First-principles data

Calculations on Li2SeCl6 [No. 1] with r²SCAN+rVV10 yield a theoretical least direct gap of 3.04 eV.
With HSE, we obtain for RbInW2O8 [No. 164] a theoretical least direct gap of 6.36 eV.
With HSE, we obtain for KCaMg3Bi3 [P-6] a theoretical least direct gap of 0.27 eV.
Calculations on CuCN [R3m] with HSE yield a theoretical least direct gap of 3.88 eV.
As measured, ZrO2 (tetragonal, P42/nmc) has a smallest direct gap of 5.87 eV (film, nanostructure, 5 nm layers in Al2O3 nanolaminate, Al2O3 absorption subtracted, optical transmission and reflection). Calculations on t-ZrO2 with HSE yield a theoretical least direct gap of 5.80 eV.
With HSE, we obtain for half-Heusler LiMgSb [F-43m] a theoretical least direct gap of 2.49 eV, a density of 3.50 g/cm³ and an energy above competing phases of -83 meV/atom.
With r²SCANh, we obtain for ordered LiHg0.5Cd0.5Sb [No. 115] a theoretical least direct gap of 0.36 eV and a density of 6.38 g/cm³.
With HSE, we obtain for Ba4BeO3Te2 [No. 194] a theoretical least direct gap of 3.34 eV.
With HSE, we obtain for NO3Br [No. 4] a theoretical least direct gap of 3.96 eV.
With HSE, we obtain for AgI3 [No. 5] a theoretical least direct gap of 1.52 eV.
Calculations on LiGeSbTe [No. 31] with HSE yield a theoretical least direct gap of 0.77 eV and a density of 4.64 g/cm³.
Calculations on LuHSe [No. 194] with HSE yield a theoretical least direct gap of 2.76 eV.
With HSE06+D3, we obtain for Sr3Pb5TeBr14 [No. 11] a theoretical least direct gap of 2.58 eV, a density of 6.20 g/cm³ and an energy above competing phases of 23 meV/atom.
Calculations on Rb2AsP2 [No. 69] with r²SCAN yield a theoretical least direct gap of 0.88 eV.
Calculations on La2SiCl2 [No. 166] with r²SCAN+D4 yield a theoretical least direct gap of 0.62 eV.
With HSE, we obtain for Cs2SnTe5 [No. 140] a theoretical least direct gap of 1.27 eV.
Calculations on Bi2SeS2 [No. 156] with HSE yield a theoretical least direct gap of 1.35 eV.
Calculations on Mn2ZnAs2 [No. 10] with HSE yield a theoretical least direct gap of 0.99 eV.
With HSE, we obtain for BaPb4(PO4)3(OH) [P63] a theoretical least direct gap of 5.27 eV and a theoretical band gap with spin-orbit coupling of 4.74 eV.
Calculations on Ba2TiSi2O8 [P4bm] with r²SCAN yield a theoretical least direct gap of 4.46 eV.
In the lab, CsSnBrCl2 (alloy, Pm-3m) shows a band gap of 2.42 eV (diffuse reflectance). With HSE, we obtain for CsSnBrCl2 [No. 14] a theoretical least direct gap of 2.89 eV and a theoretical band gap with spin-orbit coupling of 2.84 eV.
With HSE, we obtain for LiGaH4 [No. 88] a theoretical least direct gap of 4.88 eV.
Calculations on AgGa2O4H [No. 166] with HSE yield a theoretical least direct gap of 4.21 eV.
With HSE, we obtain for Ra2ZnTeO6 [No. 225] a theoretical least direct gap of 2.24 eV and a theoretical band gap with spin-orbit coupling of 2.23 eV.
Calculations on Sc2Sn3S7 [No. 12] with HSE yield a theoretical least direct gap of 1.94 eV.
Calculations on LiGeClF2 [No. 11] with HSE yield a theoretical least direct gap of 5.71 eV.
With HSE, we obtain for Be(NH2)2 [No. 72] a theoretical least direct gap of 4.73 eV.
Calculations on ordered Sn0.5Si0.5F3 [No. 143] with HSE yield a theoretical least direct gap of 6.43 eV and a theoretical band gap with spin-orbit coupling of 6.18 eV.
With HSE, we obtain for ilmenite-type TlSbO3 a theoretical least direct gap of 3.51 eV.
Calculations on LiBiMgO4 [Imma] with HSE yield a theoretical least direct gap of 2.64 eV.
With HSE, we obtain for Bi4MgNb2O12 [No. 42] a theoretical least direct gap of 4.28 eV.
With r²SCAN+rVV10, we obtain for Cs2CrF6 [No. 139] a theoretical least direct gap of 0.81 eV.